{"compound": "ferrosilite (ferrous metasilicate)", "space_group": "Pbca, No. 61", "method": "PBE+D3", "remark": "D3 may have made this false; it relaxed far from the starting structure", "V/N [Å3/atom]": 11.4, "experimental value": "volume 10.94 Å³/atom (diffraction)"}
{"compound": "LaAuSb2", "space_group": "P4/nmm", "method": "r2SCAN+D3", "V/N [Å3/atom]": 25.9, "experimental value": "volume 25.66 Å³/atom (diffraction)"}
{"compound": "antifluorite Na2S", "space_group": "Fm-3m", "method": "vdW-DF3-opt2", "V/N [Å3/atom]": 22.9, "experimental value": "volume 23.39 Å³/atom (diffraction)"}
{"compound": "sodium triborate", "space_group": "P21/c, No. 14", "method": "DFT-PBEsol", "V/N [Å3/atom]": 11.2, "experimental value": "volume 11.12 Å³/atom (diffraction)"}
{"compound": "Heusler Ni2HfAl", "space_group": "Fm-3m", "method": "DFT-HSE06", "V/N [Å3/atom]": 13.9}
{"compound": "lutetium nickel borocarbide", "space_group": "I4/mmm, No. 139", "method": "BEEF-vdW", "V/N [Å3/atom]": 10.7}
{"compound": "Ag6 Mo10 O33", "space_group": "P-1, No. 2", "method": "DFT (LDA)", "remark": "it relaxed far from the starting structure", "V/N [Å3/atom]": 12.8, "experimental value": "volume 13.71 Å³/atom (diffraction)"}
{"compound": "RuB2-type osmium diboride", "method": "revTPSS", "V/N [Å3/atom]": 9.0, "experimental value": "volume 9.14 Å³/atom (diffraction)"}
{"compound": "RbTi2(PO4)3", "space_group": "R-3c", "method": "DFT-r2SCAN", "V/N [Å3/atom]": 13.2, "experimental value": "volume 12.97 Å³/atom (295 K, diffraction)"}
{"compound": "tetragonal cadmium phosphide", "method": "DFT-PBEsol", "V/N [Å3/atom]": 23.1, "experimental value": "Cd3P2 (Pn-3m): volume 22.25 Å³/atom (diffraction)"}
{"compound": "Ce1 Cl1 O4 W1", "space_group": "Pc, No. 7", "method": "HSEsol", "V/N [Å3/atom]": 15.4, "experimental value": "volume 15.78 Å³/atom (298 K, diffraction)"}
{"compound": "HoRh", "space_group": "Pm-3m", "method": "revPBE+D3", "V/N [Å3/atom]": 18.9, "experimental value": "volume 19.44 Å³/atom (diffraction)"}
{"compound": "Bi1 Mn2 O5", "space_group": "Pbam, No. 55", "method": "rev-vdW-DF2", "V/N [Å3/atom]": 11.5, "experimental value": "volume 11.59 Å³/atom (diffraction)"}
{"compound": "Bi1 Eu1 O9 W2", "space_group": "Pnma, No. 62", "method": "DFT-r2SCAN", "V/N [Å3/atom]": 14.1, "experimental value": "volume 13.99 Å³/atom (293 K, diffraction)"}
{"compound": "cubic potassium niobate", "method": "r2SCAN+rVV10", "V/N [Å3/atom]": 12.7, "experimental value": "KNbO3 (P4mm): volume 12.98 Å³/atom (diffraction)"}
{"compound": "Cs3Bi2Br9", "space_group": "P-3m1", "method": "r2SCAN+D3", "V/N [Å3/atom]": 38.4, "experimental value": "volume 38.79 Å³/atom (diffraction)"}